[r²SCAN+U] BaMn(TeO3)2 (R-3): ΔHf = -1.64 eV/atom
[r2SCAN] hexagonal CeIr3B2 (P6/mmm, no. 191) (remark: the magnetic order is undecided): magnetization M = 0.14 μB per atom
[HSEsol] tetragonal CuCd2InSe4 (I-42m, no. 121): calculated min. direct gap = 1.01 eV, ρ = 5.77 g cm⁻³, energy above the convex hull of competing phases = 7 meV atom⁻¹ [experiment: CuCd2InSe4 (alloy, F-43m): band gap 1.05 eV]
[r²SCAN+U] tetragonal LaCrO4 (lanthanum chromate(V)) (I41/amd, no. 141): mean atomic volume = 15.0 Å³/atom
[r²SCAN+rVV10] tetragonal CsTlTe2 (I4/mcm, no. 140): bulk modulus = 18 GPa
[r²SCAN+rVV10] cubic Rb2InAsCl6 (Fm-3m, no. 225): mean atomic volume = 29.9 Å³/atom
[r2SCAN] tetragonal Co2PdPt2 (P41212, no. 92): mean atomic volume = 13.7 Å³/atom
[PBE] orthorhombic CaReMnB6 (Imm2, no. 44): magnetization M = 0.00 μB per atom